Calculated properties

With DFT (r2SCAN), we obtain for Sn<sub>2</sub>PbSi<sub>5</sub> in P-42m, #111 (uniaxial strain ∥ [001]: -2.25%, transverse dimensions constant) (remark: without LO-TO splitting) a highest optical phonon frequency at Γ of 437 cm⁻¹.
With DFT (LDA), we obtain for Cr<sub>3</sub>N<sub>2</sub> in R-3m, #166 a net spin moment of 0.34 μ_B/atom.
With DFT (r2SCAN), we obtain for BeZn3Se4 in Pm a formation energy per atom of -0.84 eV/atom.
Calculations on BaPtZn2Si in I4mm with HSEsol yield a DOS within ~0.2 eV of E<sub>F</sub> of 0.344 states/eV per atom.
Calculations on PtSi in Cmcm, #63 with hybrid DFT (HSE06) (remark: doubtful: it includes the strain energy of another functional's geometry) yield a formation energy per atom of -0.71 eV/atom. Experiment gives PtSi (Pnma) a formation enthalpy of -120 kJ/mol (298.15 K).
Calculations on rutile SnO<sub>2</sub> (uniaxial [110] strain of +1.6%) with rigid-ion Morse (force field) yield a volume per atom of 12.1 Å^3/atom. Experiment gives unstrained SnO2 (P42/mnm) a volume of 11.92 Å³/atom (diffraction).
Calculations on Na<sub>2</sub>Al<sub>2</sub>Po<sub>3</sub>Te in Fmm2, #42 with DFT (r2SCAN) yield an average high-frequency dielectric constant of 7.656 and a directionally averaged long-wavelength refractive index of 2.767.
Calculations on Cs3RbCu2P2 in Pm (-1.2% biaxial strain in the (100) plane) with DFT (r2SCAN) yield a lowest optical phonon frequency at Γ (imaginary shown as negative) of 37.68 cm⁻¹.